First-principles data

Q: What does DFT-PBE give for CsCu2I3 (space group Cmcm)?
A: The lattice constant a is 10.20 Å, the lattice constant b is 13.73 Å and the lattice constant c is 6.424 Å.
In the lab, it shows a = 10.548, b = 13.172, c = 6.097 Å (diffraction, on the paper's own axes).

Q: What does PBE+D3(BJ) give for ReSSe (space group P-3m1)?
A: The lattice constant a is 3.142 Å, the lattice constant c is 12.51 Å, the density is 9.228 g/cm³, the mean distance to the nearest neighbour is 2.432 Å and the mean spacing of the layers is 6.254 Å.

Q: What does DFT (r2SCAN) give for NaLuS2 (space group R-3m)?
A: The lattice constant a is 3.885 Å and the lattice constant c is 19.82 Å.
When it is measured, a = 3.891, c = 19.85 Å (300 K, diffraction).

Q: What does DFT-PBE give for a tantalum atom occupying a tungsten lattice site (Ta_{W}) (site 2 of 3) in intermetallic W5Mo (space group Cmmm) (20% Ta)?
A: The lattice constant a is 3.197 Å, the lattice constant b is 4.539 Å, the lattice constant c is 13.55 Å, the mean distance from the doped site to its 8 nearest neighbours is 2.797 Å and the change in volume per atom is 1.777 %.

Q: What does DFT-PBE give for In5AlP6 (space group P-4m2)?
A: The lattice constant a is 4.159 Å and the lattice constant c is 17.66 Å.

Task: estimate the DFT (r2SCAN) result for a silver atom occupying a copper lattice site (Ag_{Cu}) (site 2 of 2) in MgCuO2 (magnesium copper oxide) (space group P2_1/m) (1 in 8).
Answer: lattice constant a 7.515 Å, lattice constant b 2.872 Å, lattice constant c 7.505 Å, mean distance from the doped site to its 4 nearest neighbours 2.369 Å and change in volume per atom 2.259 %

Task: estimate the DFT-PBE result for AgAl (space group P-6m2).
Answer: lattice constant a 2.965 Å and lattice constant c 4.441 Å

Task: estimate the DFT (r2SCAN) result for ordered In0.25Al0.75As0.25P0.25Sb0.5 (space group Pmm2).
Answer: lattice constant a 4.235 Å, lattice constant b 8.404 Å and lattice constant c 5.991 Å

Q: What does DFT-PBE give for intermetallic Zr2Au (space group I4/mmm)?
A: The lattice constant a is 3.308 Å, the lattice constant c is 11.69 Å, the density is 9.851 g/cm³, the mean distance to the nearest neighbour is 2.998 Å and the shortest distance between two atoms is 2.998 Å.
In the lab, Zr2Au (I4/mmm) shows a = 3.28, c = 11.6 Å (C11b).

Task: estimate the DFT (r2SCAN) result for gallium phosphide (GaP).
Answer: lattice constant a 5.452 Å
In experiments on it, a = 5.451 Å (cubic, 300 K).

Q: What does DFT (r2SCAN) give for Zr2CN (space group P4/mmm)?
A: The lattice constant a is 3.287 Å and the lattice constant c is 13.98 Å.

Task: estimate the DFT-PBE result for TiPtSi2 (titanium platinum silicide) (space group Pmc2_1).
Answer: lattice constant a 3.071 Å, lattice constant b 6.679 Å, lattice constant c 5.982 Å, density 8.097 g/cm³, mean distance to the nearest neighbour 2.515 Å and shortest distance between two atoms 2.459 Å

Q: What does DFT-PBE give for a bismuth atom occupying a silicon lattice site (Bi_{Si}) (4-fold site) in ordered Ge1.5Si1.5N4 (space group R-3m) (1 in 6)?
A: The lattice constant a is 5.828 Å, the lattice constant c is 14.33 Å, the mean distance from the doped site to its 4 nearest neighbours is 2.123 Å and the change in volume per atom is 7.557 %.

Task: estimate the DFT (r2SCAN) result for Pb3SSe2 (space group Immm).
Answer: lattice constant a 4.318 Å, lattice constant b 6.117 Å, lattice constant c 12.96 Å, density 7.870 g/cm³, mean distance to the nearest neighbour 3.029 Å and shortest distance between two atoms 2.998 Å

Task: estimate the DFT (r2SCAN) result for an arsenic atom occupying a silicon lattice site (As_{Si}) (next to 5 Ge and 5 W) in WGeSi (space group Cm) (1 in 12).
Answer: lattice constant a 8.649 Å, lattice constant b 3.274 Å, lattice constant c 12.69 Å, mean distance from the doped site to its 10 nearest neighbours 2.703 Å and change in volume per atom 0.679 %

Q: What does DFT-PBEsol give for ordered Hf0.5Zr0.5O2 (space group P2_1)?
A: The lattice constant a is 5.034 Å, the lattice constant b is 5.055 Å, the lattice constant c is 5.240 Å, the density is 8.311 g/cm³, the mean distance to the nearest neighbour is 2.064 Å and the β of the conventional cell is 90.02 °.

Task: estimate the DFT (r2SCAN) result for WNbGe2Si2 (space group C2/m).
Answer: lattice constant a 8.765 Å, lattice constant b 3.297 Å, lattice constant c 6.615 Å, density 8.950 g/cm³, mean distance to the nearest neighbour 2.668 Å and β of the conventional cell 111.8 °

Task: estimate the DFT (r2SCAN) result for a barium atom occupying a cesium lattice site (Ba_{Cs}) (15-fold site) in Cs4Au6S5 (cesium gold sulfide) (space group P31m) (25% Ba).
Answer: lattice constant a 10.51 Å, lattice constant c 4.995 Å, mean distance from the doped site to its 15 nearest neighbours 3.974 Å and change in volume per atom -4.837 %

Q: What does DFT-PBE give for intermetallic MnCo4Ni3 (space group P-4m2)?
A: The lattice constant a is 3.550 Å and the lattice constant c is 7.053 Å.

Task: estimate the PBE+D3(BJ) result for As substituting for Se in BiSbSeTe2 (space group R3m) (14.3% As).
Answer: lattice constant a 4.224 Å, lattice constant c 29.52 Å, mean distance from the doped site to its 6 nearest neighbours 2.963 Å and change in volume per atom -0.844 %

Task: estimate the DFT (r2SCAN) result for a tungsten atom occupying a tantalum lattice site (W_{Ta}) in ordered AlTa0.5Nb0.5O4 (space group Pnc2) (1 in 4).
Answer: lattice constant a 4.751 Å, lattice constant b 4.473 Å, lattice constant c 11.30 Å, mean distance from the doped site to its 6 nearest neighbours 1.980 Å and change in volume per atom -0.174 %

Task: estimate the DFT-PBEsol result for an arsenic atom occupying a sulfur lattice site (As_{S}) (site 1 of 2) in ordered MgS0.5Se0.25Te0.25 (space group Imma) (1 in 8).
Answer: lattice constant a 7.644 Å, lattice constant b 10.92 Å, lattice constant c 7.783 Å, mean distance from the doped site to its 6 nearest neighbours 2.762 Å and change in volume per atom 0.683 %

Task: estimate the DFT-PBE result for ordered Sn0.25Ge0.75 (space group Cm).
Answer: lattice constant a 7.345 Å, lattice constant b 4.240 Å, lattice constant c 7.356 Å, density 5.175 g/cm³, mean distance to the nearest neighbour 2.547 Å and mean distance from Ge to its 4 nearest neighbours 2.583 Å

Q: What does DFT-PBE give for an arsenic atom occupying a sulfur lattice site (As_{S}) in ordered ZnS0.5Se0.5 (space group Pmn2_1) (12.5% As)?
A: The lattice constant a is 3.962 Å, the lattice constant b is 7.916 Å, the lattice constant c is 5.590 Å, the mean distance from the doped site to its 4 nearest neighbours is 2.412 Å and the change in volume per atom is 0.751 %.